Calculated properties

| Formula | Symmetry | Case | measured | Theory | Remark | Result |
|---|---|---|---|---|---|---|
| Ag6InNi3Sb | Cm, #8 | under uniaxial strain of -1% in the [010] direction | - | HSE06 | - | theoretical VBM–CBM gap 0.00 eV |
| LaNO2Zr | Pmma, #51 | - | - | MACE-MPA-0+D3(BJ) (machine-learned potential) | - | V/N 14.4 A^3/atom |
| antiperovskite Ba3OSn | Pm-3m, #221 | (001) plane strained biaxially by -3% | - | BLYP | - | theoretical VBM–CBM gap 0.00 eV |
| AuCs5O2Se | P4/mmm, #123 | - | - | MVS | doubtful | hole effective mass mh* harmonically averaged over directions 1.888 mₑ |
| Fe4Pt3Ni | Pmmm | on the lattice of Fe4Co3Ni | - | PBEsol | - | theoretical VBM–CBM gap 0.00 eV |
| AgCu2Sc2 | I4/mmm, #139 | - | - | MACE-MPA-0 (machine-learned potential) | - | arithmetic mean of the Voigt and Reuss shear moduli 36.06 GPa; modulus of elasticity (Hill average) 94.22 GPa; C11 114.5 GPa; C12 61.78 GPa; C13 69.90 GPa; C33 98.66 GPa |
| Pb3CdSSe3 | P4mm | - | - | vdW-DF2 | - | theoretical VBM–CBM gap 0.00 eV |
| scheelite-type NaO4I | I41/a | +0.5% biaxial strain in the (001) plane | - | HSE06@PBE | - | theoretical VBM–CBM gap 3.93 eV |
| Ga2LaPdSi | I4mm, #107 | - | - | PET-OMat-S (machine-learned potential) | - | V/N 19.8 A^3/atom |
| FeP2RuSr | I-4m2, #119 | - | - | PBEsol+DMFT | - | long-time d-shell moment in the paramagnet (maximum over sites) 0.227 μB; largest instantaneous d-shell magnetic moment 1.720 μB; quasiparticle mass renormalisation 1.280 |
| SeTeTlY | P-6m2, #187 | - | - | PET-OMat-S (machine-learned potential) | - | V/N 32.3 A^3/atom |
| C20H10N2 | P-1, #2 | at a pressure of 4.5 GPa | C20H10N2 (P-1) at ambient pressure: volume 10.24 Å³/atom (100 K, diffraction) | PBEsol+D3 | - | V/N 8.1 A^3/atom |
| AlB2O6Sr | R-3, #148 | with the lattice vectors of SrInB2O6 | - | PBEsol | - | avg. NN distance rNN 1.581 Å; average nearest-neighbor distance at the 6-coordinate Al site 1.927 Å |
| AgAl5IrY | C2/m, #12 | under uniaxial strain of -1% in the [010] direction | - | PBEsol | - | V/N 17.9 A^3/atom |
| TiVPb2S8 | P-3m1 | - | - | r2SCAN | - | theoretical VBM–CBM gap 0.00 eV |
| Zr3Ir2Cu | P4/mmm | on the lattice of Zr3Co2Cu | - | MS0 | - | density of states N(E) averaged over approximately EF ± 0.2 eV 0.698 states/eV per atom |
| AgAuBi2Sr2 | P-4m2, #115 | under uniaxial strain of +2% in the [100] direction | - | PET-OMat-S (machine-learned potential) | - | energy difference ΔE with respect to the unstrained lattice 1.864 meV/atom; uniaxial stress σ (positive in tension) 0.917 GPa |
| GaInLi2Se2Te2 | Fmm2, #42 | - | - | r2SCAN | - | V/N 27.8 A^3/atom |
| C2In2MnMo3 | P3m1, #156 | - | - | PET-OMat-S (machine-learned potential) | without LO-TO splitting | highest Γ-point phonon frequency 584 cm-1 |
| AlFeRe | I4mm, #107 | - | - | LDA | doubtful: it includes the strain energy of another functional's geometry | formation enthalpy -0.29 eV per atom |
| Bi3PdSn3 | I4mm, #107 | - | - | LDA | doubtful: it includes the strain energy of another functional's geometry | formation enthalpy -0.04 eV per atom |
| Al3Ga3Mn2 | Cmm2, #35 | - | - | HISS | doubtful: it includes the strain energy of another functional's geometry | energy per atom referenced to the C222 atomic arrangement 7.539 meV/atom |
| Ta2Co3Ag2 | R3m | - | - | PBEsol | - | density of states N(E) averaged over approximately EF ± 0.2 eV 1.127 states/eV per atom; spin polarization P close to the Fermi level -35.74 %; maximum spin magnetic moment on a single atom 1.806 μB |
| NaBrF2 | R-3m | - | - | PBE0 | - | theoretical minimum direct band gap 4.027 eV |
| AuCuGa2La | P4/nmm, #129 | (001) plane strained biaxially by +1% | - | PBEsol+D3(BJ) | - | density of states N(E) averaged over approximately EF ± 0.2 eV 0.602 states/eV per atom |
| C2TiV2 | Immm, #71 | - | - | PET-MAD-S 1.6 (machine-learned potential) | - | formation enthalpy -0.77 eV per atom |
| stannite CdCu2SiTe4 | I-42m, #121 | (110) plane strained biaxially by +2.4% | - | PET-OMat-S (machine-learned potential) | - | energy difference ΔE with respect to the unstrained lattice 8.604 meV/atom; mean in-plane stress σ∥ (positive = tensile) 1.980 GPa |
| C18H14O2S2 | P-1, #2 | at a pressure of 1 GPa | - | r2SCAN+D3(BJ) | - | theoretical minimum direct band gap 1.151 eV |
| β-BaCu2S2 | - | under uniaxial strain of +0.75% in the [110] direction | unstrained BaCu2S2 (α, Pnma): band gap 2.3 eV | GLLB-SC | - | theoretical minimum direct band gap 2.044 eV |
| Zn3STe2 | C222 | - | - | Stillinger-Weber (force field) | doubtful: it relaxed to a cell whose proportions differ from the given one's by over 8% | V/N 23.9 A^3/atom |
| AuNiSn | I4/mmm, #139 | - | - | PBEsol | - | formation enthalpy -0.16 eV per atom |
| AlTa2 | I4/mmm, #139 | - | AlTa2 (P42/mnm): formation enthalpy -34.2 kJ/mol (298 K, Knudsen effusion mass spectrometry) | OFR2 | - | formation enthalpy -0.13 eV per atom |